Calculated properties

SevenNet-0 (machine-learned potential) run on In2Pd3Zn in P4/mmm (remark: without LO-TO splitting) finished: maximum zone-center phonon frequency (no LO-TO splitting) = 148 cm^-1
AM05 run on HfRhCuSi2 in I-4m2 finished: enthalpy of formation = -0.75 eV per atom
r2SCAN run on rhombohedral ordered In0.25Al0.75P0.5Sb0.5 in R3m, no. 160, +0.5% equibiaxial strain in (0001) finished: calculated smallest direct gap = 0.879 eV
PBE0 run on rhombohedral ordered Mg0.5Zn0.5PbTe2 in R3m, no. 160, keeping the MgHg2ZnTe4 lattice finished: calculated energy gap = 1.55 eV
PET-OMat-S+D3(BJ) (machine-learned potential) run on cubic NO2 in Im-3 finished: softest optical mode frequency at q = 0 (negative if unstable) = 31.98 cm^-1
HSE06 run on monoclinic ordered AgIn0.5Ga0.5SeTe in C2, no. 5, +1% equibiaxial strain in (001) finished: cell volume per atom = 29.9 Å³/atom
MGGAC run on rhombohedral vanadium selenide VSe2 in R3m, no. 160, pressure: 1 GPa finished: magnetization M = 0.33 μB per atom
r2SCAN run on tetragonal lanthanum silver telluride LaAgTe in P4/nmm, no. 129, under uniaxial strain of +1.5% in the [100] direction (remark: without LO-TO splitting) finished: maximum zone-center phonon frequency (no LO-TO splitting) = 138 cm^-1
HSE06 run on AgF in P63/mmc, +2.4% biaxial strain in the (0001) plane (remark: doubtful: it relaxed to a cell whose proportions differ from the given one's by over 8%) finished: cell volume per atom = 15.5 Å³/atom; vs experimental value: unstrained AgF (Fm-3m): volume 14.89 Å³/atom (diffraction)
BEEF-vdW run on tetragonal Pb4CdTeSe4 in I4/m, no. 87 finished: hole effective mass m_h* harmonically averaged over directions = 0.336 m_e
vdW-DF-C09 run on trigonal potassium lead fluoride K2PbF6 in P-3m1, no. 164 finished: maximum zone-centre vibrational frequency of the computational cell = 504.5 cm^-1
PBEsol run on tetragonal La4Cu4O4SSe3 in P4mm, no. 99 finished: enthalpy of formation = -2.06 eV per atom
SevenNet-l3i5 (machine-learned potential) run on AlB3P3As in Pm finished: G_H = 72.34 GPa, Young's modulus E in the Hill approximation = 182.3 GPa, ν_VRH = 0.260, empirical-model Hv = 10.92 GPa, isotropic aggregate V_P = 8.131 km/s, transverse wave speed c_T in a polycrystalline solid = 4.631 km/s
LDA run on monoclinic ordered Mg0.75Zn0.25S0.5Se0.5 in C2, no. 5 finished: ΔH_mix relative to Mg2SSe (I-42d) and Zn2SSe (I-42d) = 15.97 meV atom⁻¹
r2SCAN run on tetragonal strontium magnesium silicide SrMgSi3 in I-4m2, no. 119 finished: ρ_0λ along c = 24.01 10⁻¹⁶ Ω m²
mBEEF run on orthorhombic ordered Cd0.25Hg0.5Zn0.25Te in Pmm2, no. 25 finished: enthalpy of formation = -0.38 eV per atom